First-principles data

crystal  symmetry  system  theory  remark  result  experiment
Rb2Sc2F4Br3Cl  I4mm  -1.5% biaxial strain in the (001) plane  r²SCAN  -  calculated minimum direct band gap 4.059 eV  -
MgCu₂SiSe₄  Pmn2₁  +2.4% uniaxial strain along [010], other dimensions held  PBEsol  -  calculated minimum direct band gap 0.751 eV  -
Cd4S3Te  P-4m2  -  r²SCAN  -  calculated minimum direct band gap 0.975 eV  -
SrAg₂O₂  P3̄m1  -  HSE06  doubtful  calculated minimum direct band gap 0.793 eV  -
orthorhombic perovskite strontium zirconium trioxide  Pnma  -1% biaxial strain in the (001) plane  HSE06  -  calculated minimum direct band gap 5.373 eV  -
GaAl3N4  P-4m2  +2% biaxial strain in the (100) plane  r²SCAN  -  calculated minimum direct band gap 3.579 eV  GaAl3N4 (alloy, P63mc): band gap = 5.2 eV (film, doped, 295 K, photoluminescence)
CsPbIrH6  P3m1  -  DD-RSH-CAM  -  calculated minimum direct band gap 3.882 eV  -
WMo2S4Te2  Cm  +1% uniaxial strain along [010]  optB86b-vdW  -  calculated minimum direct band gap 1.217 eV  -
YAgSe₂  P3m1  -  CAM-B3LYP  -  calculated minimum direct band gap 5.322 eV  -
BeZnS2  P-4m2  +3% uniaxial strain along [001]  LAK  -  calculated minimum direct band gap 4.175 eV  -
chalcopyrite copper aluminium disulphide  I4̄2d  +2% uniaxial strain along [001]  HSE06  -  calculated minimum direct band gap 3.156 eV  unstrained CuAlS2 (I-42d): band gap = 3.5 eV (optical absorption and thermoreflectance)
Al₂GaB₂P₅  Cm  +4.5% uniaxial strain along [010]  HSE06  -  calculated minimum direct band gap 1.474 eV; strain energy per atom 17.75 meV per atom; axial stress under uniaxial loading (tensile positive) 7.401 GPa  -
Cs₂HfCl₄Br₂  I4/mmm  -  optB88-vdW  -  calculated minimum direct band gap 3.612 eV  -
strontium monoaluminate (SrAl₂O₄)  Pnma  -  RS-DDH  -  calculated minimum direct band gap 7.424 eV  SrAl2O4 (P21): optical gap = 6.5 eV (onset of fundamental absorption in VUV spectra)
ScGaWO₆  P3̄1c  -  HSE06  -  calculated minimum direct band gap 4.109 eV  -
CaPb2SnTe4  P2/m  +2.4% uniaxial strain along [001]  LDA  -  calculated minimum direct band gap 0.582 eV  -
KRb₂VO₄  I4̄2m  at 2.5 GPa  DD-r2SCANH  -  calculated minimum direct band gap 7.682 eV  -
Li3PS4  P-43m  -  PBEsol  -  calculated minimum direct band gap 3.094 eV  -
TeSe3O  P1  +1% biaxial strain in the (010) plane  HSE06  -  calculated minimum direct band gap 2.284 eV  -
gallium orthoniobate (GaNbO₄)  I4̄  -  HSEsol  -  calculated minimum direct band gap 6.638 eV  -
Sc₃In₂AgSe₈  R3m  -  r²SCAN  -  calculated minimum direct band gap 0.405 eV  -
NaSr2LaSe4  P2/m  -1.5% biaxial strain in the (001) plane  vdW-DF-cx  -  calculated minimum direct band gap 1.419 eV  -
magnesium carbodiimide (MgCN₂)  R3̄m  -  PBEsol  -  calculated minimum direct band gap 4.496 eV  -
silicon(IV) bromide (SiBr₄)  I4̄2m  -  GLLB-SC  -  calculated minimum direct band gap 7.258 eV  -